Task: estimate the MS2 result for Ba2 S1 Te1 (No. 166).
Answer: volume 38 Å³ per atom

Q: What does DFT (PBEsol) give for Sc3As2S (P-3m1)?
A: The density of states within about 0.2 eV of the Fermi level is 0.297 states/eV per atom, the shear modulus (Hill average) is 63.55 GPa, the Young's modulus (Hill average) is 156.2 GPa, the elastic constant C11 is 175.1 GPa, the elastic constant C12 is 48.22 GPa and the elastic constant C13 is 64.80 GPa.

Q: What does hybrid DFT (HSE06) give for Hf1 Ni1 Si2 (No. 129)?
A: The lowest optical phonon at the zone centre (negative if imaginary) is 110.0 cm⁻¹.

Q: What does DFT (r2SCAN) give for Al2 Ga1 In3 N6 (No. 156) (-1.2% biaxial strain in the (0001) plane)?
A: The energy relative to the unstrained cell is 3.903 meV/atom and the mean in-plane stress, positive in tension is -4.050 GPa.

Task: estimate the DFT (r2SCAN) result for Mg3 Sn2 Te5 (No. 12) (remark: without LO-TO splitting).
Answer: top optical phonon 206 cm⁻¹

Q: What does DFT (PBEsol) give for Au1 Nb2 Pt1 (No. 65)?
A: The Poisson's ratio (Hill average) is 0.307, the longitudinal speed of sound in a polycrystal is 4.988 km/s, the transverse speed of sound in a polycrystal is 2.633 km/s and the elastic Debye temperature is 345.3 K.

Task: estimate the hybrid DFT (HSE06) result for MgCd3S4 (P-43m).
Answer: calculated band gap 2.7 eV

Q: What does CHGNet 0.3.0 (machine-learned potential) give for Cd3HgSb4As4 (R3m) (+1.5% biaxial strain in the (0001) plane) (remark: doubtful: it relaxed to a cell whose proportions differ from the given one's by over 8%)?
A: The volume is 28 Å³ per atom.

Task: estimate the r2SCAN+SOC result for C2 Ge1 Sn3 (No. 8).
Answer: volume 20 Å³ per atom

Q: What does SCAN+rVV10 give for Ni2 V1 Zn1 (No. 123) (on the lattice of VRu2Zn)?
A: The density of states within about 0.2 eV of the Fermi level is 0.731 states/eV per atom, the mean Fermi velocity is 2.691 10⁵ m/s, the spin polarisation near the Fermi level is -1.79 % and the largest spin moment on one atom is 1.368 μB.

Q: What does PET-OMAD-S (machine-learned potential) give for KTaO3 (Pm-3m) (-2% uniaxial strain along [111])?
A: The energy relative to the unstrained cell is 3.882 meV/atom and the uniaxial stress, positive in tension is -4.932 GPa.

Q: What does WC give for Al2 Te3 (No. 109)?
A: The energy of formation is -0.4 eV per atom.
Experiment gives Al2 Te3 (phase not stated) a formation enthalpy of -78 kcal/mol (298 K, combustion microbomb calorimetry).

Q: What does hybrid DFT (HSE06) give for Cl5 Cs2 Mo1 O1 (No. 107)?
A: The lowest optical phonon at the zone centre (negative if imaginary) is 20.26 cm⁻¹.

Q: What does DFT (PBEsol) give for GaAl3As3Sb (Cm) (-0.5% biaxial strain in the (100) plane)?
A: The lowest optical phonon at the zone centre (negative if imaginary) is 52.92 cm⁻¹.

Task: estimate the PET-OMat-S (machine-learned potential) result for Al1 Ca1 Ir2 Zr1 (No. 119).
Answer: shear modulus (Hill average) 34.02 GPa, Young's modulus (Hill average) 93.09 GPa, elastic constant C11 141.6 GPa, elastic constant C12 101.2 GPa, elastic constant C13 93.47 GPa and elastic constant C33 212.3 GPa

Q: What does hybrid DFT (HSE06) give for Al2 Lu1 Si2 (No. 164) (-1.6% biaxial strain in the (0001) plane)?
A: The volume is 19 Å³ per atom.

Task: estimate the DFT (PBEsol) result for Au1 La2 Rh1 (No. 38) (remark: without LO-TO splitting).
Answer: top optical phonon 143 cm⁻¹

Task: estimate the optB88-vdW result for Co7 Ni1 Ti4 (No. 10) (at 20 GPa).
Answer: density of states within about 0.4 eV of the Fermi level 1.292 states/eV per atom

Task: estimate the DSH result for Br1 F1 O1 Sn2 (No. 67) (+5.4% shear strain between [010] and [001]).
Answer: calculated band gap 3.0 eV

Task: estimate the DFT (PBEsol) result for Cs1 H5 K4 (No. 12) (-1% biaxial strain in the (001) plane).
Answer: static permittivity 9

Task: estimate the PET-OMAD-S (machine-learned potential) result for B2 Ta1 (No. 59).
Answer: volume 10 Å³ per atom
When B2 Ta1 (P6/mmm) is measured, the volume is 8.98 Å³/atom (diffraction).

Task: estimate the DFT (r2SCAN) result for Al3 In1 Mg2 O8 (No. 8).
Answer: mean electron mass 0.45 electron masses

Task: estimate the DFT (PBEsol) result for Al1 Co1 Ni2 (No. 166) (remark: without LO-TO splitting).
Answer: top optical phonon 361 cm⁻¹

Task: estimate the DFT (PBEsol) result for ZrCu2Ni2Ga (Imm2) (-1% biaxial strain in the (001) plane).
Answer: lowest optical phonon at the zone centre (negative if imaginary) 68.41 cm⁻¹